First-principles data

Calculations on wurtzite aluminum arsenide with GFN1-xTB (tight binding) yield an elastic constant C44 of 21.99 GPa.
Calculations on tetragonal Ge9Si [No. 119] with Tersoff (force field) yield an elastic constant C44 of 67.31 GPa, a ν (Hill average) of 0.202, a Vickers hardness predicted by an empirical model of 8.725 GPa, an isotropic aggregate VP of 5.529 km s⁻¹, a polycrystalline shear wave velocity of 3.377 km s⁻¹ and a θD from the mean sound velocity of 394.2 K.
With PET-OMat-S (machine-learned potential), we obtain for InGa4As5 [R3m] an elastic constant C44 of 29.61 GPa.
With PBEsol, we obtain for tetragonal sodium antimonate (NaSbO3) [No. 127] an elastic constant C44 of 92.74 GPa.
Calculations on wurtzite mercury telluride (fixed CdTe cell) with PBEsol (remark: doubtful) yield an elastic constant C44 of 11.05 GPa, a ν (Hill average) of 0.370, an isotropic aggregate VP of 2.768 km s⁻¹, a polycrystalline shear wave velocity of 1.259 km s⁻¹ and a θD from the mean sound velocity of 130.1 K. In the lab, unstrained HgTe (F-43m) shows a Poisson's ratio of 0.344 (isotropic average of measured elastic constants) and a longitudinal speed of sound of 2.76 km/s (298 K). In the lab, unstrained HgTe (sphalerite, F-43m) shows a Debye temperature of 144 K (0 K).
Calculations on trigonal Ga2InSb3 [No. 156] with PET-OMat-S (machine-learned potential) yield an elastic constant C44 of 19.31 GPa, a ν (Hill average) of 0.263, a Vickers hardness predicted by an empirical model of 3.391 GPa, an isotropic aggregate VP of 3.623 km s⁻¹, a polycrystalline shear wave velocity of 2.055 km s⁻¹ and a θD from the mean sound velocity of 213.7 K.
Calculations on trigonal Hf2TaSi3C6 [No. 156] with PET-MAD-S 1.6 (machine-learned potential) yield an elastic constant C44 of 49.29 GPa, a ν (Hill average) of 0.294, an isotropic aggregate VP of 6.358 km s⁻¹, a polycrystalline shear wave velocity of 3.434 km s⁻¹ and a θD from the mean sound velocity of 488.0 K.
With WC, we obtain for cubic silver (Ag) [No. 225] an elastic constant C44 of 52.89 GPa, a ν (Hill average) of 0.368, an isotropic aggregate VP of 3.952 km s⁻¹, a polycrystalline shear wave velocity of 1.803 km s⁻¹ and a θD from the mean sound velocity of 236.5 K. In the lab, it shows a C44 of 46.1 GPa, a Poisson's ratio of 0.36 (polycrystal, 298 K), a longitudinal speed of sound of 3640 m/s, or 3.64 km/s (fcc, 293 K), a transverse speed of sound of 1.59 km/s (polycrystal, 293 K) and a Debye temperature of 212 K.
Calculations on rhombohedral CrMnO3 [No. 146] with PET-OMat-S (machine-learned potential) yield an elastic constant C44 of 83.17 GPa, a ν (Hill average) of 0.302, an isotropic aggregate VP of 7.557 km s⁻¹, a polycrystalline shear wave velocity of 4.027 km s⁻¹ and a θD from the mean sound velocity of 611.4 K.
Calculations on α-calcium with r2SCAN yield an elastic constant C44 of 16.76 GPa, a ν (Hill average) of 0.287, an isotropic aggregate VP of 4.435 km s⁻¹, a polycrystalline shear wave velocity of 2.424 km s⁻¹ and a θD from the mean sound velocity of 229.3 K. Experimentally, Ca (Fm-3m) has a C44 of 14 GPa (single crystal), a Poisson's ratio of 0.31 (fcc, polycrystal, derived from measured elastic moduli), a longitudinal speed of sound of 4.39 km/s, a transverse speed of sound of 2210 m/s, or 2.21 km/s (fcc (A1), 348 K) and a Debye temperature of 230 K (compiled low-temperature limit).
With PET-OMat-S (machine-learned potential), we obtain for rhombohedral In3ScB3 [No. 160] an elastic constant C44 of 30.33 GPa.
With CHGNet 0.3.0 (machine-learned potential), we obtain for Sr2ZrMnO6 [P4/mmm] an elastic constant C44 of 50.73 GPa, a ν (Hill average) of 0.292, an isotropic aggregate VP of 6.508 km s⁻¹, a polycrystalline shear wave velocity of 3.525 km s⁻¹ and a θD from the mean sound velocity of 493.9 K.
With SevenNet-l3i5 (machine-learned potential), we obtain for hexagonal AlCsSiO4 [No. 173] an elastic constant C44 of 43.30 GPa, a ν (Hill average) of 0.232, an isotropic aggregate VP of 5.913 km s⁻¹, a polycrystalline shear wave velocity of 3.494 km s⁻¹ and a θD from the mean sound velocity of 451.8 K.
With LDA, we obtain for trigonal BiAl3AsSb [No. 156] an elastic constant C44 of 28.50 GPa, a ν (Hill average) of 0.263, an isotropic aggregate VP of 4.469 km s⁻¹, a polycrystalline shear wave velocity of 2.534 km s⁻¹ and a θD from the mean sound velocity of 279.4 K.
Calculations on trigonal Zn5HgS5Te [No. 156] with MACE-MPA-0 (machine-learned potential) yield an elastic constant C44 of 14.18 GPa, a ν (Hill average) of 0.352, an isotropic aggregate VP of 4.093 km s⁻¹, a polycrystalline shear wave velocity of 1.956 km s⁻¹ and a θD from the mean sound velocity of 232.8 K.
Calculations on rhombohedral NbZrGeSi [No. 160] with PET-OMat-S (machine-learned potential) yield an elastic constant C44 of 93.72 GPa, a ν (Hill average) of 0.338, an isotropic aggregate VP of 5.469 km s⁻¹, a polycrystalline shear wave velocity of 2.707 km s⁻¹ and a θD from the mean sound velocity of 340.0 K.
Calculations on trigonal GaIn5P6 [No. 156] with PET-OMat-S+D3(BJ) (machine-learned potential) yield an elastic constant C44 of 27.73 GPa, a ν (Hill average) of 0.296, a Vickers hardness predicted by an empirical model of 4.787 GPa, an isotropic aggregate VP of 4.852 km s⁻¹, a polycrystalline shear wave velocity of 2.610 km s⁻¹ and a θD from the mean sound velocity of 298.0 K.
Calculations on hexagonal Ge3Hf3N8 [No. 174] with MACE-MPA-0 (machine-learned potential) yield an elastic constant C44 of 22.99 GPa, a ν (Hill average) of 0.388, an isotropic aggregate VP of 4.350 km s⁻¹, a polycrystalline shear wave velocity of 1.861 km s⁻¹ and a θD from the mean sound velocity of 255.0 K.
Calculations on Pt [Fm-3m] with PBE yield an elastic constant C44 of 64.70 GPa, a ν (Hill average) of 0.397, an isotropic aggregate VP of 3.919 km s⁻¹, a polycrystalline shear wave velocity of 1.618 km s⁻¹ and a θD from the mean sound velocity of 218.0 K. In the lab, it shows a C44 of 77 GPa (extrapolated to 0 K), a Poisson's ratio of 0.39 (fcc, 293 K), a longitudinal speed of sound of 3.96 km/s (298 K), a transverse speed of sound of 1.67 km/s (298 K) and a Debye temperature of 229 K (calorimetric, low-temperature limit).
With PBE, we obtain for ZrGeTe [P4/nmm] an elastic constant C44 of 46.75 GPa, a ν (Hill average) of 0.185, an isotropic aggregate VP of 3.370 km s⁻¹, a polycrystalline shear wave velocity of 2.095 km s⁻¹ and a θD from the mean sound velocity of 242.3 K.
With MACE-MPA-0 (machine-learned potential), we obtain for tetragonal ZnMg4O5 [No. 87] an elastic constant C44 of 123.6 GPa.
Calculations on tetragonal BiLaNaI [No. 123] with PBE+D3 (remark: doubtful) yield an elastic constant C44 of 11.74 GPa, a ν (Hill average) of 0.289, an isotropic aggregate VP of 3.141 km s⁻¹, a polycrystalline shear wave velocity of 1.711 km s⁻¹ and a θD from the mean sound velocity of 174.1 K.
With optB88-vdW, we obtain for cubic Al4PAs3 [No. 215] an elastic constant C44 of 56.22 GPa, a ν (Hill average) of 0.243, a Vickers hardness predicted by an empirical model of 6.627 GPa, an isotropic aggregate VP of 6.253 km s⁻¹, a polycrystalline shear wave velocity of 3.642 km s⁻¹ and a θD from the mean sound velocity of 424.1 K.
With PET-OMat-S (machine-learned potential), we obtain for HfCrN2 [P-6m2] an elastic constant C44 of 152.7 GPa, a ν (Hill average) of 0.273, an isotropic aggregate VP of 6.726 km s⁻¹, a polycrystalline shear wave velocity of 3.757 km s⁻¹ and a θD from the mean sound velocity of 580.6 K.
With PET-OMat-S (machine-learned potential), we obtain for 6H-SiC [P63mc] an elastic constant C44 of 159.0 GPa. In the lab, it shows a C44 of 169 GPa (6H, single crystal).
Calculations on In3Ga2P5 [R3m] with GFN1-xTB (tight binding) yield an elastic constant C44 of 27.01 GPa.
With PET-MAD-S 1.6 (machine-learned potential), we obtain for Cd4ZnTe5 [R3m] an elastic constant C44 of 10.87 GPa, a ν (Hill average) of 0.346, an isotropic aggregate VP of 3.179 km s⁻¹, a polycrystalline shear wave velocity of 1.541 km s⁻¹ and a θD from the mean sound velocity of 159.5 K.
Calculations on trigonal CuPdCo [No. 164] with EAM (force field) yield an elastic constant C44 of 41.38 GPa, a ν (Hill average) of 0.361, an isotropic aggregate VP of 4.693 km s⁻¹, a polycrystalline shear wave velocity of 2.191 km s⁻¹ and a θD from the mean sound velocity of 313.7 K.
Calculations on rhombohedral SnPbAu2Li4 [No. 160] with MACE-MPA-0 (machine-learned potential) yield an elastic constant C44 of 18.03 GPa.
Calculations on rhombohedral HfTi3CN3 [No. 160] with PET-OMAD-S (machine-learned potential) yield an elastic constant C44 of 193.3 GPa, a ν (Hill average) of 0.228, an isotropic aggregate VP of 7.763 km s⁻¹, a polycrystalline shear wave velocity of 4.607 km s⁻¹ and a θD from the mean sound velocity of 704.9 K.
Calculations on Ta2NbC2Si [I4mm] with MACE-MPA-0 (machine-learned potential) yield an elastic constant C44 of 58.26 GPa, a ν (Hill average) of 0.320, an isotropic aggregate VP of 5.684 km s⁻¹, a polycrystalline shear wave velocity of 2.924 km s⁻¹ and a θD from the mean sound velocity of 404.6 K.
With PET-OMat-S (machine-learned potential), we obtain for trigonal Cu5Co6Ru3 [No. 156] an elastic constant C44 of 65.30 GPa.